[N12] C₆H₆I₂N₂O (space group P1̄) (remark: doubtful: it includes the strain energy of another functional's geometry): ΔEf = -0.2 eV/atom
[rVV10] α-PbO2-type SnO2 (space group Pbcn), +2.4% uniaxial strain along [001]: theoretical VBM–CBM gap = 1.2 eV; vs measured: SnO2 (Pbcn): band gap 3.74 eV (film, optical transmission)
[DFT-HSE06] Ga₂Al₂BP₅ (space group R3m): theoretical minimum direct band gap = 1.739 eV
[DFT-r2SCAN] EuPtAl2 (space group R-3m) (remark: without LO-TO splitting): ω_max(Γ) = 360 cm⁻¹
[PET-OMAD-S (machine-learned potential)] Cu2CdSnSe4 (space group Aem2): transverse acoustic velocity vT in polycrystalline form = 1.679 km/s, θD from elastic constants = 194.9 K
[optB86b-vdW] LaRuZn (space group P6̄2m) (remark: doubtful: it includes the strain energy of another functional's geometry): ΔEf = -0.3 eV/atom
[HSE12] NbCu₃Al (space group Cmcm), uniaxially strained by -1.5% along [001]: average DOS within approximately ±0.2 eV of the Fermi level = 0.335 states/eV per atom
[DFT-r2SCAN] L12 TiPd₃: average volume per atom = 15 Å3/atom; vs measured: volume 13.94 Å³/atom (diffraction)
[r²SCAN+D3(BJ)] C₅H₆N₂O₅ (space group P1̄), external pressure of 4 GPa: theoretical minimum direct band gap = 2.756 eV
[optB88-vdW] NiZnCl6 (space group R-3): average volume per atom = 20 Å3/atom
[DFT-r2SCAN] Ag2ZnBr2I2 (space group P1): average volume per atom = 33 Å3/atom
[DFT-r2SCAN] Hf₂ZrTiSi₄ (space group Pm): average DOS within approximately ±0.2 eV of the Fermi level = 0.242 states/eV per atom
[DFT-r2SCAN] Hf₄Ir₃RhPt₄Zn₄ (space group P4̄3m): ΔEf = -0.9 eV/atom
[DFT-PBEsol] La2FeIr4Sn3 (space group P-4m2), on the lattice of La2FeIr4Ge3: average DOS within approximately ±0.2 eV of the Fermi level = 0.587 states/eV per atom, near-EF spin polarization = -11.92 %, shear modulus (VRH average) = 45.39 GPa, Young's modulus (Voigt–Reuss–Hill average) = 128.4 GPa, elastic constant C11 = 289.1 GPa, elastic constant C12 = 205.7 GPa
[AM05] CuAg₃Hg₂Si₂S₈ (space group P1): electron band mass = 0.18 mₑ
[DFT-r2SCAN] Lu₂O₃ (space group Cmcm), (010) in-plane biaxial strain of -2%: strong-absorption onset (α = 10 μm⁻¹) = 4.368 eV, reflectance (589 nm) = 13.57 %, real refractive index (589 nm) = 2.167, Im(ñ) at 589 nm = 0.000, real refractive index (193 nm) = 2.568, Im(ñ) at 193 nm = 0.437; vs measured: unstrained Lu2O3 (Ia-3): refractive index 1.9349 (at 589 nm)